Computed values

DFT-r2SCAN run on Ni2LuGe3 in I4/mmm, #139 finished: ΔEf = -0.54 eV per atom
DFT-r2SCAN run on RhMgNaH6 in F-43m, #216 finished: ΔEf = -0.38 eV per atom
DFT-r2SCAN run on L10 GaMn finished: largest site-resolved magnetic moment = 3.44 μB, magnetic polarization J = 0.00 T, absolute spin polarisation at the Fermi level = 0.00 %, energy advantage of parallel spin alignment over the best alternative arrangement = -72.6 meV per magnetic atom; vs experimental value: GaMn (L1_0, P4/mmm): saturation magnetisation = 0.78 T
AFQMC on the volume (with the RPA's size correction) run on AgGaTe2 (silver gallium telluride) in I-42d, #122 finished: V0 (AFQMC) = 30.16 Å³ per atom, relative AFQMC correction to the equilibrium volume = -1.8 %, AFQMC bulk modulus = 48 GPa; vs experimental value: volume = 29.51 Å³/atom (diffraction), bulk modulus = 41.2 GPa (by x-ray diffraction under pressure, on a powder)
PBEsol+DMFT at 600 K run on perovskite VCdO3 finished: share of the density of states projected onto magnetic ions at the poorer edge of that gap = 0.00 %
DFT-r2SCAN run on FePt5 in Cmmm, (151) surface finished: work function φ = 5.28 eV
the RPA on the bulk modulus (on r2SCAN's orbitals) run on V2SiO5 in I41/amd finished: bulk modulus K calculated within the RPA = 196 GPa
DFT-r2SCAN run on Cu5Ba10O17 in Immm, #71, (001) face finished: work function φ = 2.40 eV
learned potential, on a structure that it relaxed and DFT didn't run on LaPt6Ga4 in P-6m2, (20-21) surface finished: ΔE_H* (MLFF energy and relaxation, not DFT-relaxed) = -0.67 eV, E_ads of OH (MLIP energy and geometry, no DFT relaxation) = -0.79 eV, adsorption energy difference (H minus OH) from a machine-learning interatomic potential at its own optimized geometry without DFT reoptimization = 0.12 eV
DFT-r2SCAN run on Al3Mn in I4/mmm, #139 finished: bulk modulus = 80 GPa
r2SCAN+rVV10 run on Y5Ge6 in Cmcm finished: atomic volume = 22.1 Å³ per atom
DFT-r2SCAN run on alpha-cesium fluorosulfite in Pnma, #62 finished: theoretical energy band gap = 4.98 eV
DFT-r2SCAN run on FeV2B2 in P4/mbm, #127 finished: total magnetic moment per atom = 0.00 μ_B/atom
DFT-r2SCAN run on Mn9Fe4Ga11 in Cmmm finished: atomic volume = 14.0 Å³ per atom
DFT-r2SCAN run on Au7Pd5 in C2/m, #12 finished: bulk modulus = 167 GPa
the RPA on the rivals' mixture (on r2SCAN's orbitals) run on Sr2OTe in P4/nmm, #129 finished: RPA energy relative to competing phases = 8 meV/atom